Simulation summary

When tetragonal CsMnTe2 [I-4m2, tetragonal] (compare: mixture) is calculated with PBE, the volume per atom (PBE) is 37.93 Å^3/atom, the PBE formation energy is -0.463 eV per atom and the highest PBE-calculated magnetic moment on any atom is 3.84 μB.

When rock-salt InN [Fm-3m] (compare: structure) is calculated with PBE, the volume per atom (PBE) is 13.03 Å^3/atom and the PBE formation energy is 0.335 eV per atom. When InN (P63mc) is measured, the volume is 15.39 Å³/atom (diffraction). When InN (wurtzite, P63mc) is measured, the formation enthalpy is -4.6 kcal/mol (298 K).

When alpha-diplatinum silicide (compare: elements) is calculated with PBE, the volume per atom (PBE) is 15.80 Å^3/atom and the PBE formation energy is -0.717 eV per atom. In the lab, Pt2Si (I4/mmm) shows a volume of 15.49 Å³/atom (diffraction) and a formation enthalpy of -190 kJ/mol (298.15 K, calorimetry).

We ran PBE on orthorhombic Ta2NiSi2 [Immm, orthorhombic] (compare: mixture) and found that its volume per atom (PBE) is 14.22 Å^3/atom and its PBE formation energy is -0.658 eV per atom.